Calculated properties

Within PBEsol, LaNiGa in P-6m2, hexagonal is found to have a density of states N(E) averaged over approximately E$_F$ ± 0.2 eV of 0.820 states/eV per atom and a Fermi velocity averaged over the Fermi surface of 4.040 10⁵ m/s. Within HISS, CaAuB in P-6m2, hexagonal is found to have a density of states N(E) averaged over approximately E$_F$ ± 0.2 eV of 0.504 states/eV per atom. Within r²SCAN, CaF2-type nickel disilicide ((110) biaxial strain, ε = -2.25%) is found to have a density of states N(E) averaged over approximately E$_F$ ± 0.2 eV of 0.269 states/eV per atom, a Fermi velocity averaged over the Fermi surface of 6.416 10⁵ m/s, an orientationally averaged unscreened plasma frequency of 5.413 eV, a direction-averaged ρλ of 13.61 10⁻¹⁶ Ω m², a strain energy of 12.54 meV atom⁻¹ and an average in-plane stress (tensile positive) of -6.568 GPa. Experiment gives unstrained NiSi2 (Fm-3m) a plasma energy of 4.6 eV. Within r²SCAN, Ta$_2$Ir in I4/mmm, tetragonal is found to have a density of states N(E) averaged over approximately E$_F$ ± 0.2 eV of 0.806 states/eV per atom, a Fermi velocity averaged over the Fermi surface of 5.401 10⁵ m/s, an orientationally averaged unscreened plasma frequency of 6.866 eV, an unscreened plasma energy in the basal plane of 7.209 eV, a Drude ħω_p (c-axis component) of 6.123 eV and a direction-averaged ρλ of 6.883 10⁻¹⁶ Ω m². Within rMS-RPBEl, SrCu$_3$Zn$_2$ in P6/mmm, hexagonal is found to have a density of states N(E) averaged over approximately E$_F$ ± 0.2 eV of 0.332 states/eV per atom. Rh2In2Sn in P-3m1 was studied in LDA, where its density of states N(E) averaged over approximately E$_F$ ± 0.2 eV equals 0.457 states/eV per atom. Within optPBE-vdW, BaAuIn3 in I4mm (+2% biaxial strain in the (110) plane) is found to have a density of states N(E) averaged over approximately E$_F$ ± 0.2 eV of 0.443 states/eV per atom, a strain energy of 4.784 meV atom⁻¹ and an average in-plane stress (tensile positive) of 1.345 GPa. Mg$_4$PdTl in I422, tetragonal was studied in HLE17, where its density of states N(E) averaged over approximately E$_F$ ± 0.2 eV equals 0.351 states/eV per atom. Within HSE03+SOC, YTi$_2$N$_3$ in P-3m1, trigonal is found to have a density of states N(E) averaged over approximately E$_F$ ± 0.2 eV of 0.292 states/eV per atom. ZrNbSb in I4/mmm, tetragonal ((100) biaxial strain, ε = +2%) was studied in PBEsol, where its density of states N(E) averaged over approximately E$_F$ ± 0.2 eV equals 0.614 states/eV per atom, its strain energy equals 6.750 meV atom⁻¹ and its average in-plane stress (tensile positive) equals 2.458 GPa. Ir$_5$InAl$_4$ in P4/mmm, tetragonal was studied in LDA, where its density of states N(E) averaged over approximately E$_F$ ± 0.2 eV equals 0.243 states/eV per atom. Within r²SCAN, IrGe in Pnma, orthorhombic is found to have a density of states N(E) averaged over approximately E$_F$ ± 0.2 eV of 0.516 states/eV per atom. VGeAs in I4mm was studied in r²SCAN, where its density of states N(E) averaged over approximately E$_F$ ± 0.2 eV equals 0.509 states/eV per atom and its Fermi velocity averaged over the Fermi surface equals 3.327 10⁵ m/s. Within r²SCAN, TiRu3Al2 in Cmmm is found to have a density of states N(E) averaged over approximately E$_F$ ± 0.2 eV of 0.693 states/eV per atom, an orientationally averaged unscreened plasma frequency of 5.314 eV and a direction-averaged ρλ of 9.331 10⁻¹⁶ Ω m². Hf3ZrN3 in R3m was studied in optB88-vdW, where its density of states N(E) averaged over approximately E$_F$ ± 0.2 eV equals 0.628 states/eV per atom. Within r2SCAN+rVV10, TiNi2Si in Fm-3m is found to have a density of states N(E) averaged over approximately E$_F$ ± 0.2 eV of 0.575 states/eV per atom and a Fermi velocity averaged over the Fermi surface of 3.223 10⁵ m/s. Within r²SCAN, Pd7Cd in Fm-3m (-2.4% uniaxial strain along [110]) is found to have a density of states N(E) averaged over approximately E$_F$ ± 0.2 eV of 1.333 states/eV per atom, a strain energy of 4.313 meV atom⁻¹ and a stress along the uniaxial loading direction (positive for tension) of -4.065 GPa. AgMgBi in F-43m (at 3 GPa) was studied in PBEsol, where its density of states N(E) averaged over approximately E$_F$ ± 0.2 eV equals 0.196 states/eV per atom and its Fermi velocity averaged over the Fermi surface equals 8.662 10⁵ m/s. SnGe$_5$ in P3m1, trigonal was studied in OFR2, where its density of states N(E) averaged over approximately E$_F$ ± 0.2 eV equals 0.040 states/eV per atom. Within HSE06, Ca$_2$NiPtGa in Imm2, orthorhombic (external pressure of 6 GPa) is found to have a density of states N(E) averaged over approximately E$_F$ ± 0.2 eV of 0.360 states/eV per atom. Sc$_3$AlPb in Pm-3m, cubic was studied in AM05, where its density of states N(E) averaged over approximately E$_F$ ± 0.2 eV equals 0.461 states/eV per atom. Nb$_2$IrPt$_5$ in I4/mmm, tetragonal (-3% axial strain in the [100] direction) was studied in PBEsol, where its density of states N(E) averaged over approximately E$_F$ ± 0.2 eV equals 0.934 states/eV per atom, its strain energy equals 16.79 meV atom⁻¹ and its stress along the uniaxial loading direction (positive for tension) equals -12.43 GPa. Within LDA, TaNiRhZn in I-4m2, tetragonal is found to have a density of states N(E) averaged over approximately E$_F$ ± 0.2 eV of 0.518 states/eV per atom and a Fermi velocity averaged over the Fermi surface of 1.834 10⁵ m/s. Within vdW-DF3-opt2, RbCsO$_6$ in Cmmm, orthorhombic is found to have a density of states N(E) averaged over approximately E$_F$ ± 0.2 eV of 1.474 states/eV per atom. Within PBEsol, Ag$_3$BiSe$_4$ in I-42m, tetragonal is found to have a density of states N(E) averaged over approximately E$_F$ ± 0.2 eV of 0.571 states/eV per atom, a G$_H$ of 9.57 GPa, a Hill Young's modulus E$_H$ of 27.13 GPa, an elastic stiffness constant C$_{11}$ of 62.81 GPa, an elastic stiffness constant C$_{12}$ of 51.47 GPa and an elastic stiffness constant C$_{13}$ of 51.04 GPa. Within PBEsol, Sc2HfCu in P4/mmm is found to have a density of states N(E) averaged over approximately E$_F$ ± 0.2 eV of 1.018 states/eV per atom, a Fermi velocity averaged over the Fermi surface of 2.798 10⁵ m/s, a G$_H$ of 43.90 GPa, a Hill Young's modulus E$_H$ of 112.7 GPa, an elastic stiffness constant C$_{11}$ of 153.0 GPa and an elastic stiffness constant C$_{12}$ of 44.59 GPa. InGa3P3Sb in R3m was studied in PBEsol, where its density of states N(E) averaged over approximately E$_F$ ± 0.2 eV equals 0.179 states/eV per atom. YNi4Ga in Cmmm was studied in LDA (VWN), where its density of states N(E) averaged over approximately E$_F$ ± 0.2 eV equals 0.563 states/eV per atom. Within r²SCAN, HfTi$_2$S$_5$Se in P3m1, trigonal is found to have a density of states N(E) averaged over approximately E$_F$ ± 0.2 eV of 0.100 states/eV per atom. Within PBEsol, Cu2As in Fm-3m is found to have a density of states N(E) averaged over approximately E$_F$ ± 0.2 eV of 0.381 states/eV per atom, a Fermi velocity averaged over the Fermi surface of 8.176 10⁵ m/s, an orientationally averaged unscreened plasma frequency of 6.835 eV and a direction-averaged ρλ of 8.923 10⁻¹⁶ Ω m². Within HSE06, NiRh2Zn3 in P4/mmm is found to have a density of states N(E) averaged over approximately E$_F$ ± 0.2 eV of 0.307 states/eV per atom. TaNi$_2$Si$_2$ in I4/mmm, tetragonal (in the HfNi$_2$Si$_2$ lattice) was studied in WC, where its density of states N(E) averaged over approximately E$_F$ ± 0.2 eV equals 0.465 states/eV per atom.